With hybrid DFT (HSE06), we obtain for tetragonal BaHI (space group P4/nmm) a calculated band gap of 3.67 eV.

With r²SCAN+U, we obtain for orthorhombic Ni2GaOF5 (space group Pca21) a largest atomic moment of 1.75 μB, a magnetisation of 0.00 T and a lead of parallel spins over the best other order of -14 meV per magnetic atom.

With the free ion's multiplets, we obtain for orthorhombic cerium nickel arsenide CeNi5As3 (space group Cmcm) a free f ion's effective moment at 300 K of 2.6 μB.

Calculations on trigonal CH3NCl5 (space group P-3m1) with r²SCAN+D4 yield a calculated least direct gap of 3.37 eV.

With DFT-PBE, we obtain for rhombohedral intermetallic Mn2CoGa (space group R-3m) (transition: Néel) an energy of disordered spins above the order of 89 meV per spin, a share of their size that disordered spins keep of 97 % and a change of pressure as the spins disorder of 0.2 GPa.

Calculations on tetragonal molybdenum copper boride Mo4CuB3 (space group I4/mcm) (no spin) with DFT (r2SCAN) yield a volume of 11.1 Å³ per atom.

Calculations on cubic CaMnO3 with r²SCAN+rVV10 yield a net moment of 0.00 μB per atom.

Calculations on Ba3Fe7O12(BO3) (space group R3) with DFT (r2SCAN) yield a net moment of 0.19 μB per atom.

With hybrid DFT (HSE06), we obtain for Na4PdSe3 (space group Immm) a calculated least direct gap of 1.63 eV.

With r²SCAN+U, we obtain for Co2TeO6 (space group P21212) an energy of formation of -1.13 eV per atom.

Calculations on NaAgCuFeO4 (space group P3m1) with r²SCAN+U yield a volume of 11.2 Å³ per atom.

With r²SCAN+rVV10, we obtain for orthorhombic cesium copper sulfide CsCuS (space group Cmcm) a density of 3.88 g/cm³, an energy above competing phases of -30 meV/atom and a cohesive energy of 3.55 eV/atom.

With r²SCAN+rVV10, we obtain for Ag3VS4 (space group P-43m) a net moment of 0.00 μB per atom.

With vdW-DF3-opt2, we obtain for tetragonal Cu2PO4 (space group I-42m) (remark: the magnetic order is undecided) a lead of parallel spins over the best other order of 5 meV per magnetic atom.

Calculations on cubic intermetallic Ti6Ni8Be15 (space group Fm-3m) with DFT (r2SCAN) yield a net moment of 0.00 μB per atom.

With DFT (r2SCAN), we obtain for tetragonal SrNiGe2As (space group I4mm) a density of 6.34 g/cm³, an energy above competing phases of 103 meV/atom, a cohesive energy of 3.95 eV/atom and a states at Fermi level of 0.17 per eV per atom.

Calculations on rhombohedral calcium magnesium zirconium nitride CaMgZr2N4 (space group R-3m) with DFT (r2SCAN) yield a calculated band gap of 1.11 eV.

With r²SCAN+rVV10, we obtain for rhombohedral Ba3Pb4Te5Se2 (space group R3m) a net moment of 0.00 μB per atom.

Calculations on monoclinic cesium iron titanium oxide CsFeTiO4 (space group Cc) with DFT (r2SCAN) yield a density of 3.75 g/cm³ and a cohesive energy of 5.53 eV/atom.

With DFT (r2SCAN), we obtain for cubic thallium platinum fluoride TlPtF3 (space group Pm-3m) a density of 9.11 g/cm³ and a cohesive energy of 3.44 eV/atom.

With PBEsol+DMFT at 600 K with a fixed double counting, paramagnetic, we obtain for orthorhombic intermetallic V2FePt3 (space group Cmmm) (double counting: fixed, kelvin: 600) a paramagnet's gap by DMFT of 0.0 eV, a mass enhancement by DMFT of 2.3, an electronic heat capacity coefficient γ by DMFT, per formula unit of 38.1 mJ/(mol K²), a paramagnet's largest lasting local moment along one axis by DMFT of 1.7 μB and a largest instantaneous local moment along one axis by DMFT of 2.38 μB.

Calculations on rhombohedral iridium platinum boride IrPt2B2 (space group R-3m) with DFT (LDA) yield a volume of 11.7 Å³ per atom.

Calculations on hexagonal intermetallic ErPdPb (space group P-62m) with DFT-PBE (remark: 4f moments left out) yield a net moment of 0.00 μB per atom.

With DFT (r2SCAN), we obtain for orthorhombic titanium cobalt hydride TiCoH3 (space group Cmcm) a largest atomic moment of 1.00 μB, a magnetisation of 0.00 T, a size of the spin polarisation at Fermi level of 0.0 % and a lead of parallel spins over the best other order of -28 meV per magnetic atom.

Calculations on monoclinic palladium gallium sulfide PdGa2S4 (space group P21/c) with hybrid DFT (HSE06) yield a calculated least direct gap of 2.71 eV.

Calculations on triclinic intermetallic CsMnAu4Ga3 (space group P1) with DFT (r2SCAN) yield a net moment of 0.00 μB per atom.

Calculations on monoclinic Tl4SiS4 (space group Cc) with HSEsol yield a calculated least direct gap of 2.74 eV, a calculated band gap with spin-orbit coupling of 2.19 eV, a density of 6.59 g/cm³ and an energy above competing phases of -25 meV/atom. Measurements on Tl4SiS4 (monoclinic) find a density of 6.59 g/cm³ (calculated from lattice parameters, X-ray). Measurements on Tl4SiS4 (phase not stated) find a band gap of 2.2 eV.

With DFT (r2SCAN), we obtain for cubic cesium rubidium zirconium fluoride CsRbZrF6 (space group F-43m) an energy of formation of -3.65 eV per atom.

With DFT-PBE, we obtain for pyrophyllite dehydroxylate (Al2Si4O11) a volume of 14.4 Å³ per atom. Measurements on it find a volume of 13.02 Å³/atom (diffraction).

With DFT (r2SCAN), we obtain for KSi3O2N3 (space group R3) a volume of 10.7 Å³ per atom.

With DFT-PBE, we obtain for cubic intermetallic ScTiPt2 (space group Fm-3m) an energy of formation of -0.97 eV per atom.

With hybrid DFT (HSE06), we obtain for triclinic Ba2AsP5 (space group P1) a calculated least direct gap of 0.54 eV.